| formula | symmetry | case | method | remark | result | expt. |
|---|---|---|---|---|---|---|
| MgLa2O4 | I4/mmm | +1.6% biaxial strain in the (001) plane | HSE06@PBE | - | calculated lowest direct band-gap energy E_dir 4.490 eV | - |
| ZnTlGaO4 | R3m | - | GGA-PBEsol | - | calculated lowest direct band-gap energy E_dir 0.270 eV | - |
| PbSi4C4Sn | Imm2 | - | r2SCAN+rVV10 | doubtful: it includes the strain energy of another functional's geometry | heat of formation 0.21 eV atom⁻¹ | - |
| GaP | F-43m | on the lattice of InP | PBE0 | - | calculated band gap 1.11 eV | unstrained GaP (zincblende, F-43m): band gap 2.27 eV (300 K) |
| ordered Mg0.5Cd0.25Zn0.25O | Pm | -0.8% biaxial strain in the (001) plane | GGA-PBE | - | cell volume per atom 13.2 Å³ per atom | - |
| Ga5Sb4Bi | I-4m2 | - | PET-OMAD-S (machine-learned potential) | - | cell volume per atom 29.1 Å³ per atom | - |
| WS2 | P63/mmc | +3% biaxial strain in the (0001) plane, other dimensions held | GW (G0W0 from PBE) | - | calculated band gap 1.15 eV | unstrained WS2 (2H, P63/mmc): band gap 1.3 eV (indirect) |
| YNbO4 | P-4m2 | - | GGA-PBEsol | - | heat of formation -3.06 eV atom⁻¹ | - |
| Ba2ZrSnO6 | P4/mmm | -1.2% biaxial strain in the (110) plane | GGA-PBEsol | - | cell volume per atom 14.1 Å³ per atom | - |
| Hf3ZrTi2N6 | P-1 | +0.8% biaxial strain in the (001) plane | GGA-PBEsol | doubtful: it relaxed to a cell whose proportions differ from the given one's by over 8% | calculated band gap 0.00 eV | - |
| PtNiGe2 | Pmn21 | +0.5% biaxial strain in the (001) plane | WC | - | cell volume per atom 15.0 Å³ per atom | - |
| HfSi2O6 | C222 | -1.6% biaxial strain in the (100) plane | GGA-PBE | - | longest Hf–neighbour distance in the first coordination sphere 1.946 Å; lattice strain Δd/d0 of the (100) planes 1.603 % | - |
| Hf3ScTi4Si8 | Pm | +1.6% biaxial strain in the (001) plane | GGA-PBEsol | - | longest Hf–neighbour distance in the first coordination sphere 2.882 Å; lattice strain Δd/d0 of the (001) planes -0.847 % | - |
| NiO2 | Fd-3m | -1% biaxial strain in the (001) plane | GGA-PBE | - | energy relative to the unstrained structure 1.181 meV per atom; mean biaxial stress (tension positive) -1.531 GPa | - |
| PtNi2 | I4/mmm | +1.6% uniaxial strain along [110], other dimensions held | GGA-PBE | - | magnetization M 0.56 μ_B/atom | - |
| ordered In0.5Ga0.5P | P-4m2 | - | SevenNet-l3i5 (machine-learned potential) | - | cell volume per atom 23.6 Å³ per atom | - |
| ScAlO3 | R32 | - | MACE-MPA-0 (machine-learned potential) | - | Voigt–Reuss–Hill shear modulus 97.55 GPa; VRH Young's modulus 249.9 GPa; C11 350.8 GPa; C12 144.8 GPa; C13 108.7 GPa; C33 297.9 GPa | ScAlO3 (perovskite, Pnma): shear modulus 140 GPa (isotropic aggregate value) |
| GeBiGaSe4 | - | isolated sheet, on the lattice of GeBiSbSe4 | HSE06@PBE | - | electron affinity 4.99 eV | - |
| MoNiGe4 | R-3m | - | PET-OMat-S (machine-learned potential) | without LO-TO splitting | ω_max(Γ) 229 cm⁻¹ | - |
| Ni3Ru4 | I4/mmm | - | GGA-PBEsol | - | density of states within about 0.2 eV of the Fermi energy 1.280 states/eV per atom | - |
| Cu2AsCl | P-6m2 | at 4 GPa | DFT-LDA | - | density of states within about 0.4 eV of the Fermi energy 0.274 states/eV per atom | - |
| ScIn2AlO6 | R3 | - | MS2 | - | reciprocal of the direction-averaged inverse hole effective mass 1.532 m_e | - |
| hcp Ta | P63/mmc | - | spline MEAM (force field) | - | cell volume per atom 19.4 Å³ per atom | Ta (P-421m): volume 18.41 Å³/atom (diffraction) |
| Cu2BiGaO4 | P-3m1 | - | r2SCAN meta-GGA | - | heat of formation -1.04 eV atom⁻¹ | - |